Sn$_{3}$Si$_{4}$C$_{3}$ [R3m, No. 160] / PET-OMat-S (machine-learned potential) / bulk modulus K 85 GPa
lanthanum nitride LaN$_{2}$ [I4/mmm, No. 139] / MACE-MPA-0 (machine-learned potential) / lowest ω$_{opt}$(Γ) (< 0 if imaginary) 163.7 cm^-1
niobium trialuminide [P4/mmm, No. 123] / DFT-HSE06 / density of states within about 0.2 eV of the Fermi energy 0.329 states/eV per atom / mean Fermi velocity ⟨v$_{F}$⟩ 7.218 10⁵ m/s
Ga$_{2}$AlInN$_{2}$As$_{2}$ [Pm, No. 6] / vdW-DF3-opt2 / density of states within about 0.4 eV of the Fermi energy 0.039 states/eV per atom / mixing enthalpy with respect to Pmn21 GaAlNAs and Pmn21 GaInNAs 9.081 meV per atom
CdIn$_{2}$SiN$_{4}$ [I$\bar{4}$2m, No. 121] / DFT (LDA) (remark: without LO-TO splitting) / top zone-centre optical mode 784 cm^-1
SnCd$_{3}$Se$_{2}$Te$_{2}$ [R3m, No. 160], on the lattice of SnGe3Se2Te2 / r2SCAN+rVV10 / density of states within about 0.2 eV of the Fermi energy 0.149 states/eV per atom
NaRa$_{2}$O$_{6}$Br [Fm$\bar{3}$m, No. 225], on the lattice of NaRa2O6I / DFT-HSE06 / computed band gap 2.68 eV
Mg-Au-In compound MgAu$_{6}$In [P$\bar{6}$m2, No. 187] / PET-OMAD-S (machine-learned potential) / elastic stiffness constant C$_{44}$ 30.70 GPa / Voigt-Reuss-Hill Poisson ratio ν$_{VRH}$ 0.406 / longitudinal sound velocity v$_{l}$ (polycrystalline) 3.238 km/s / polycrystalline transverse sound velocity 1.285 km/s / Θ$_{D}$ (elastic) 167.5 K
AuI [Cmme] / DD-RSH-CAM / computed lowest direct bandgap 3.382 eV
beta-beryllia, +1% uniaxial strain along [110] / Tersoff (force field) / lowest ω$_{opt}$(Γ) (< 0 if imaginary) 210.4 cm^-1
lanthanum vanadate [Pban, No. 50] / PET-OMAD-S (machine-learned potential) / volume per atom 13.5 Å^3/atom; vs lab value: LaVO4 (P21/c): volume 13.90 Å³/atom (293 K, diffraction)
ruthenium zirconium germanide Ru$_{4}$Zr$_{3}$Ge [Im$\bar{3}$m, No. 229] / HSEsol / bulk modulus K 224 GPa
ordered AlAs$_{0.2}$Sb$_{0.8}$ [R3m, No. 160] / DFT (LDA) / formation enthalpy -0.24 eV atom⁻¹
zinc nitride [P$\bar{3}$m1, No. 164] / DFT-PBEsol / volume per atom 10.8 Å^3/atom
Ca-Zn-Al compound CaZn$_{2}$Al$_{2}$ [I4/mmm, No. 139] / DFT-PBEsol / formation enthalpy -0.30 eV atom⁻¹
sphalerite (zinc sulphide), -2% biaxial strain in the (110) plane / DFT-HSE06 / computed lowest direct bandgap 3.402 eV; vs lab value: unstrained ZnS (sphalerite, F-43m): band gap 3.6 eV (at Γ)